Computed values

DFT (PBEsol) gives α-CsPbI3 (Pm-3m) a theoretical E<sub>g</sub> (direct) of 1.422 eV. In experiments on BN (hexagonal (layered), P63/mmc), the smallest direct gap is 6.42 eV (film, 300 K, photocurrent excitation spectroscopy). GFN1-xTB (tight binding) gives BN (F-43m) (P = 6 GPa) a theoretical E<sub>g</sub> (direct) of 10.00 eV. HSE06 hybrid DFT gives ScInAl2O6 (P-3m1) (at 6 GPa) a theoretical E<sub>g</sub> (direct) of 5.028 eV. DFT (PBEsol) gives In<sub>2</sub>AlN<sub>3</sub> (Immm) a theoretical E<sub>g</sub> (direct) of 1.088 eV. Experimentally, AlH3 (R-3c) at ambient pressure has an optical gap of 3.72 eV (powder, UV-vis diffuse reflectance absorption edge). GW (G₀W₀@PBE) gives AlH<sub>3</sub> (R-3c) (P = 3 GPa) a theoretical E<sub>g</sub> (direct) of 4.888 eV. When unstrained BaZrO3 (cubic perovskite, Pm-3m) is measured, the smallest direct gap is 4.89 eV (UV-visible transmittance). GW (G₀W₀@PBE) predicts that BaZrO3 (P4mm) (on the lattice of BaTiO3) has a theoretical E<sub>g</sub> (direct) of 4.877 eV. In the lab, PbSe (Fm-3m) shows a smallest direct gap of 0.29 eV (rocksalt, 300 K, direct). AM05 predicts that rock-salt PbSe has a theoretical E<sub>g</sub> (direct) of 0.258 eV. When Al0.5In0.5P (alloy, F-43m) is measured, the smallest direct gap is 2.69 eV (film, 5 K). HSE06 hybrid DFT predicts that InAlP<sub>2</sub> (P-4m2) (+1% axial strain in the [001] direction) has a theoretical E<sub>g</sub> (direct) of 2.526 eV. WC predicts that HfZr<sub>2</sub>TiO<sub>8</sub> (Pm) (under biaxial strain of +3% in the (001) plane, other dimensions fixed) has a theoretical E<sub>g</sub> (direct) of 3.257 eV. r2SCANh predicts that InBN<sub>2</sub> (P3m1) has a theoretical E<sub>g</sub> (direct) of 1.859 eV. PBE0@PBE gives CdSnS<sub>2</sub> (R3m) (+0.75% axial strain in the [1-100] direction) a theoretical E<sub>g</sub> (direct) of 1.258 eV. HSE06 hybrid DFT gives brannerite-type CdV<sub>2</sub>O<sub>6</sub> (C2/m) a theoretical E<sub>g</sub> (direct) of 3.560 eV. DFT-LDA predicts that Hf<sub>4</sub>ZrSe<sub>10</sub> (P-3m1) ((0001)-plane biaxial strain: -1.6%) (remark: doubtful: the gap is so narrow that the bands may be crossed or inverted) has a theoretical E<sub>g</sub> (direct) of 0.978 eV. GLLB-SC predicts that SrAl<sub>2</sub>ZrO<sub>6</sub> (Imm2) (P = 1.5 GPa) has a theoretical E<sub>g</sub> (direct) of 6.314 eV. LAK gives Al<sub>7</sub>N<sub>2</sub>P<sub>3</sub>As<sub>2</sub> (Imm2) (+3% axial strain in the [001] direction) a theoretical E<sub>g</sub> (direct) of 0.655 eV. HSE03 predicts that Hf<sub>2</sub>ZrTiS<sub>8</sub> (Pmm2) (P = 4.5 GPa) has a theoretical E<sub>g</sub> (direct) of 1.174 eV. DFT (PBEsol) predicts that GeSi<sub>3</sub> (R3m) ((0001)-plane biaxial strain: -0.75%) has a theoretical E<sub>g</sub> (direct) of 1.182 eV. HSE06 hybrid DFT gives Zn<sub>5</sub>Se<sub>4</sub>Te (I-4m2) a theoretical E<sub>g</sub> (direct) of 1.952 eV. In experiments on InP (F-43m), the band gap is 1.3 eV (p-type). HSE06@PBE predicts that InP has a theoretical E<sub>g</sub> (direct) of 1.482 eV. vdW-DF-cx predicts that In<sub>3</sub>GaTe<sub>2</sub>Se<sub>2</sub> (Cm) (-1% axial strain in the [100] direction) (remark: doubtful: the gap is so narrow that the bands may be crossed or inverted) has a theoretical E<sub>g</sub> (direct) of 0.146 eV. PBEsol+D3(BJ) predicts that Ga<sub>3</sub>Al<sub>3</sub>P<sub>4</sub>As<sub>2</sub> (Pmm2) (-1% axial strain in the [010] direction) has a theoretical E<sub>g</sub> (direct) of 1.457 eV. GW (G₀W₀@PBE) predicts that rhombohedral RbGeI<sub>3</sub> ((10-10)-plane biaxial strain: +3%) has a theoretical E<sub>g</sub> (direct) of 0.981 eV. Experimentally, unstrained Zn3P2 (P42/nmc) has a band gap of 1.5 eV. PBE0@PBE predicts that alpha-Zn3P2 (P42/nmc) (-1% biaxial strain in the (100) plane) has a theoretical E<sub>g</sub> (direct) of 1.621 eV. HSE06@PBE predicts that a freestanding sheet of Sb<sub>8</sub>Se<sub>6</sub>Te<sub>5</sub>S (+3% equibiaxial in-plane strain) has a theoretical E<sub>g</sub> (direct) of 1.036 eV. Experimentally, SbI3 (R-3) has a band gap of 2.2 eV. HSE06@PBE gives trigonal SbI<sub>3</sub> a theoretical E<sub>g</sub> (direct) of 2.586 eV. DFT-LDA predicts that Ge<sub>3</sub>Si<sub>3</sub>N<sub>8</sub> (Pm) (-1.5% axial strain in the [100] direction) has a theoretical E<sub>g</sub> (direct) of 3.540 eV. PBE0@PBE gives Ba<sub>2</sub>ZrPbO<sub>6</sub> (Fm-3m) ((111)-plane biaxial strain: +0.75%) a theoretical E<sub>g</sub> (direct) of 4.595 eV. DFT (PBE) predicts that Sn<sub>2</sub>GeSiO<sub>8</sub> (I-4) has a theoretical E<sub>g</sub> (direct) of 1.675 eV. DFT (PBE) predicts that GaAl<sub>6</sub>Sb<sub>7</sub> (I-4m2) (under biaxial strain of +1% in the (001) plane, other dimensions fixed) has a theoretical E<sub>g</sub> (direct) of 0.889 eV. Experiment gives unstrained BaTiO3 (Pm-3m) a band gap of 3.41 eV (thermal gap from high-temperature equilibrium conductivity (above 600 C), conductivity minimum vs PO2). GW (G₀W₀@PBE) gives cubic perovskite BaTiO<sub>3</sub> (-1% axial strain in the [111] direction) a theoretical E<sub>g</sub> (direct) of 3.013 eV. DFT (PBEsol) gives Ga<sub>2</sub>AlPAs<sub>2</sub> (I-4m2) ((001)-plane biaxial strain: +1%) a theoretical E<sub>g</sub> (direct) of 0.878 eV. HSE06@PBE gives GaAl<sub>2</sub>InO<sub>6</sub> (Cm) ((001)-plane biaxial strain: +2%) a theoretical E<sub>g</sub> (direct) of 3.688 eV.